Calculated properties

PET-OMAD-S (machine-learned potential) run on ordered Sn0.1Si0.9 (#44) finished: bulk elastic modulus = 81 GPa
HSE run on Rb2CdO2 (#139) finished: calculated smallest direct gap = 2.986 eV
r²SCAN run on CdZnHg2SeTe3 (Cm) finished: hole effective mass mh* harmonically averaged over directions = 0.298 m_e, highest zone-center phonon frequency of the computed cell = 186.0 cm⁻¹, enthalpy of mixing ΔH_mix from the R3m end members CdHg3SeTe3 and CdZn3SeTe3 = 3.172 meV atom⁻¹
optB86b-vdW run on Ti2VSi2 (#127), uniaxial strain ε = +1% along [110] finished: near-Fermi-level density of states (DOS, window half-width ≈ 0.2 eV) = 0.565 states/eV per atom
PET-OMAD-S (machine-learned potential) run on GaAl2SbAs2 (#44) finished: Hill shear modulus = 34.37 GPa, isotropic Young's modulus in the Voigt–Reuss–Hill (VRH) scheme = 86.57 GPa, VRH Poisson's ratio = 0.259, Vickers hardness (empirical model) = 5.191 GPa, polycrystalline longitudinal sound velocity = 4.886 km/s, S-wave velocity of the polycrystalline material = 2.785 km/s
PET-MAD-S 1.6 (machine-learned potential) run on PdGeTe (#31) finished: mean atomic volume = 21.8 Å^3/atom
HSE run on SrMgCo2Si2 (P-3m1) (remark: doubtful) finished: C44 = 39.85 GPa, VRH Poisson's ratio = 0.186, polycrystalline longitudinal sound velocity = 5.542 km/s, S-wave velocity of the polycrystalline material = 3.442 km/s, elastic-constant Debye temperature TD = 424.5 K
MS0 run on Ta3Mo2WB6 (#5) finished: formation enthalpy = -0.55 eV per atom
LDA run on TiFe2Si (#225) (remark: without LO-TO splitting) finished: top zone-centre optical mode = 357 cm⁻¹
SevenNet-0 (machine-learned potential) run on La3GdY4Bi4 (#12) finished: bulk elastic modulus = 55 GPa
GFN1-xTB (tight binding) run on WMoS4 (P-6m2), -1% uniaxial strain along [11-20] (remark: doubtful: it relaxed to a cell whose proportions differ from the given one's by over 8%) finished: calculated electronic band gap = 1.01 eV; vs experiment: unstrained WMoS4 (alloy, P63/mmc): band gap = 1.4 eV (photoluminescence at ambient conditions)
WC+SOC run on Ru2NiAl3 (#164), at a pressure of 5 GPa finished: near-Fermi-level density of states (DOS, window half-width ≈ 0.2 eV) = 0.228 states/eV per atom